Crystal & Space group & System & measured & Theory & Remark & Result \\
\hline
Sc3Ir2Co & Cmmm & (010) surface, 20.1 Å film & - & r2SCAN & - & workfunction 4.08 eV \\
DyPd2In & Fm-3m & - & - & PBEsol & - & magnetization M 1.21 Bohr magnetons per atom \\
chalcopyrite MgSiP$_2$ & - & Mo at the Mg position (Mo$_{Mg}$), x_Mo = 25% & - & PBEsol+DMFT & - & largest long-lived d-shell local moment in the paramagnetic state 0.355 μ_B; largest equal-time local magnetic moment of any d shell 1.685 μ_B \\
NaRbO & P4/nmm & - & a = 4.093, c = 6.531 Å (diffraction) & HSE06 & - & lattice parameter a 4.066 Å; lattice parameter c 6.549 Å; density 3.818 g/cc; mean distance to the closest neighbouring atom 2.580 Å; shortest nearest-neighbor distance 2.399 Å \\
Sr$_4$Ba$_2$N$_3$H$_3$ & C2/m & - & - & r2SCAN & - & elastic Debye temperature θ$_D$ 270.8 K \\
Cu3Au-type Pt$_3$V & - & - & Pt3V (phase not stated): ordered moment 1 μB (for V, 1.7 K, atomically ordered) & HSE06 & - & density of electronic states g(E) within roughly 0.4 eV on either side of the Fermi level 0.459 states/eV per atom; spin polarization P close to the Fermi level 25.92 %; highest spin magnetic moment among all atomic sites 1.890 μ_B \\
W$_4$MoNbCN$_5$ & Pm & - & - & HSE06 & doubtful: this method may have relaxed the cell to another structure than the given one & density of electronic states g(E) within roughly 0.4 eV on either side of the Fermi level 0.302 states/eV per atom; E$_{mix}$ (ref. NbW$_5$CN$_5$ and NbMo$_5$CN$_5$, both Pm) -13.93 meV per atom \\
GaInN$_2$ & R3m & Se at the N position (Se$_{N}$) (next to 1 Ga and 3 In), site fraction 1/14 & - & MACE-MPA-0 (machine-learned potential) & - & substitution energy E$_{sub}$ 1.23 eV \\
SnGe$_6$Si & Amm2 & neutral Si-on-Ge antisite defect (Si$_{Ge}$) (site 2 of 4), 32-atom cell, chemical potentials of the pure elements & - & PBEsol & - & formation energy 0.07 eV \\
Sn$_4$PdIr$_2$ & R$\bar{3}$m & Zn at the Sn position (Zn$_{Sn}$) (6-fold site), site fraction 1/16 & - & HSE06 & - & density of electronic states g(E) within roughly 0.4 eV on either side of the Fermi level 0.352 states/eV per atom \\
Sc2O2ClBr & Pmm2 & sheet, 2 layers & - & HISS & - & CBM effective mass 1.17 m_e \\
Ga$_2$ZnMgBa & I$\bar{4}$m2 & (100) facet, 4.5 Å thick film & - & r2SCAN & - & workfunction 2.62 eV \\
CoSi & Pnma & (100) facet, 10.6 Å thick film & - & r2SCAN+rVV10 & - & magnetization M 0.46 Bohr magnetons per atom \\
CsRbCd2SbAs & Imm2 & - & - & PBEsol & - & volume per atom 32.3 A^3/atom \\
HgCdSSe & Pmn2$_1$ & (100) facet, 4.2 Å thick film & - & r2SCAN & - & VBM depth below vacuum 6.00 eV \\
ZrGe$_3$ & - & (001) slab, thickness of about 10 Å, with substitution of the outermost Zr by Sc & - & PBEsol & - & workfunction 4.32 eV \\
PtSnO$_4$ & - & neutral O monovacancy (V$_{O}$) (next to 2 Pt and 1 Sn) in a sheet, 36-atom supercell & - & HSEsol & - & calculated largest energy gap near the Fermi level 2.281 eV; calculated E$_{gap}$ (HOMO-LUMO) 2.281 eV \\
SnCdO$_2$ & P1 & - & - & r2SCAN+D3(BJ) & - & lattice parameter a 5.516 Å; cell length b 5.521 Å; lattice parameter c 7.841 Å \\
CoRhTa$_4$ & P4/mcc & (101) facet, 3.9 Å thick film & - & PET-OMat-S (machine-learned potential) & - & surface energy γ 2.50 J/m² \\
A15 PtV$_3$ & Pm$\bar{3}$n & - & - & rev-vdW-DF2 & - & ΔE$_f$ -0.44 eV/atom \\
Y2RhSn & P21/m & - & - & TM & - & density of electronic states g(E) within roughly 0.2 eV on either side of the Fermi level 0.504 states/eV per atom \\
La6 O6 S1 Se1 & #146 & - & - & SevenNet-0 (machine-learned potential) & - & modulus of rigidity (Hill average) 29.48 GPa; E$_{VRH}$ 75.45 GPa; highest zone-center phonon frequency of the computed cell 370.2 cm^-1; E$_{mix}$ (ref. La$_3$SO$_3$ and La$_3$SeO$_3$, both R$\bar{3}$) 1.992 meV per atom; Poisson's ratio (Voigt–Reuss–Hill average) 0.280; longitudinal sound velocity v$_l$ (polycrystalline) 4.144 km/s \\
RuLaBa$_2$O$_6$ & P$\bar{1}$ & Na at the Ba position (Na$_{Ba}$), site fraction 1/6 & - & HSE06 & not the ground state; doubtful: it includes the strain energy of another functional's geometry & substitution energy E$_{sub}$ 4.73 eV \\
SrBa$_2$S$_3$ & P$\bar{3}$m1 & (10$\bar{1}$0) facet, 11.4 Å thick film & - & PBEsol & - & electron affinity (EA) 2.37 eV \\